compound  space group  functional  remark  magnetic moment [μB per atom]  experiment
lead iridium oxide (Pb4Ir4O13)  F-43m, no. 216  r²SCAN  -  0.00  -
thallium thorium fluoride (Tl2ThF6)  P-62m, no. 189  r2SCAN+rVV10  -  0.00  -
Hf6C4S3  P3m1, no. 156  r²SCAN  -  0.00  -
samarium magnesium silicide (SmMgSi)  I4/mmm, no. 139  r²SCAN  4f moments left out  0.00  -
silver zinc aluminum selenide (AgZn2AlSe4)  I-42m, no. 121  r²SCAN  -  0.00  -
niobium oxide phosphate  Cmc21, no. 36  r²SCAN  -  0.00  -
BaTe2O7  P212121  r²SCAN  -  0.00  -
lanthanum indium gallium oxide (La3In2Ga3O12)  Ia-3d, no. 230  r²SCAN  -  0.00  -
KLiCa2Mn2V4(PO4)6  P1, no. 1  r2SCAN+U  -  0.00  -
PbZn8Be23Te32  P-42m  r²SCAN  -  0.00  -
Zr5C3S2  R-3m  r²SCAN  -  0.00  -
niobium cobalt beryllium boride (Nb3Co4Be7B)  Fm-3m, no. 225  r²SCAN  the magnetic order is undecided  0.00  -
intermetallic RuZnGa2  Fm-3m, no. 225  r²SCAN  -  0.00  -
intermetallic RhPt2Cu  R-3m, no. 166  r²SCAN  -  0.00  -
Nb2C  Pnma  r²SCAN  -  0.00  -
Hf2Zn2GeSi  I4mm  r²SCAN  -  0.00  -
La3SmFe2Ga2O12  R32  r²SCAN  4f moments left out  0.00  -
Cu3PSe2S2  Pmn21  HSE06  -  0.00  -
titanium tantalum nitride (Ti5Ta2N8)  R-3m, no. 166  r²SCAN  -  0.00  -
bismuth iron oxide (Bi3FeO7)  P21, no. 4  r2SCAN+U+rVV10  -  0.00  -
Cu16Al16GeTe16S15  P1, no. 1  B3LYP  -  0.00  -
calcium nickel zinc germanide (CaNi8Zn11Ge4)  Imm2, no. 44  r2SCAN+rVV10  -  0.00  -
sodium zinc nickel oxide (Na2ZnNiO4)  P2/c, no. 13  r²SCAN  -  0.00  -
RaSr2(O2)3  P-1, no. 2  r²SCAN  -  0.00  -
Ca2BeGeSiO7  P21, no. 4  r2SCAN+rVV10  -  0.00  -
Sr3Ca3Mn5TiO18  P3, no. 143  r2SCAN+U  -  0.00  -
intermetallic BaPt2Sn  Pmmn, no. 59  r²SCAN  -  0.00  -
ordered K0.5Li0.5F  Cmcm, no. 63  r²SCAN  -  0.00  -
intermetallic CoPt3  R-3m, no. 166  r²SCAN  -  0.75  Co0.25Pt0.75 (Pm-3m): saturation moment per atom 0.61 μB
Ti4Si2N3  P63/mmc, no. 194  r²SCAN  -  0.00  -
Ti2PTe2  P-3m1, no. 164  r2SCAN+rVV10  -  0.00  -
Ruddlesden–Popper Sr3Ti2O7  -  r²SCAN  -  0.00  -